Calculated properties

Mn₄FeGa₅ (space group P4/mmm) by r2SCAN meta-GGA -> maximum local magnetic moment 3.41 Bohr magnetons, magnetic polarization J 0.00 T, absolute value of the spin polarization at EF 0.00 %, energy of the lowest non-ferromagnetic order relative to the ferromagnetic state -68 meV per magnetic atom
Cu₂HgGeSe₃S (space group Cm) by HSE06 hybrid DFT -> average volume per atom 22.6 Å3/atom
MnVO₄ (space group Imma) by r2SCAN meta-GGA -> bulk modulus B 127 GPa
AlV3O9 (space group C2/c) by r2SCAN+U -> shear modulus μ 35 GPa, Young's modulus of elasticity 85 GPa
bixbyite Sc₂O₃ by HSE06 hybrid DFT -> magnetic moment 0.00 μ_B/atom
Ca₂SnO₄ (space group Pbam) by r2SCAN meta-GGA -> bulk modulus B 132 GPa [experimental value: bulk modulus = 125 GPa (orthorhombic Pb2PtO4-type, 300 K, high-pressure synchrotron powder XRD)]
SbSiSe (space group P1̄) by r2SCAN+rVV10 -> max. principal κL (300 K, BTE, r2SCAN) 9.61 W/(m·K)
(101̄) Ca₂B₆O₁₁ surface (space group P2₁/c) by r2SCAN meta-GGA -> ionization potential (IP) 6.77 eV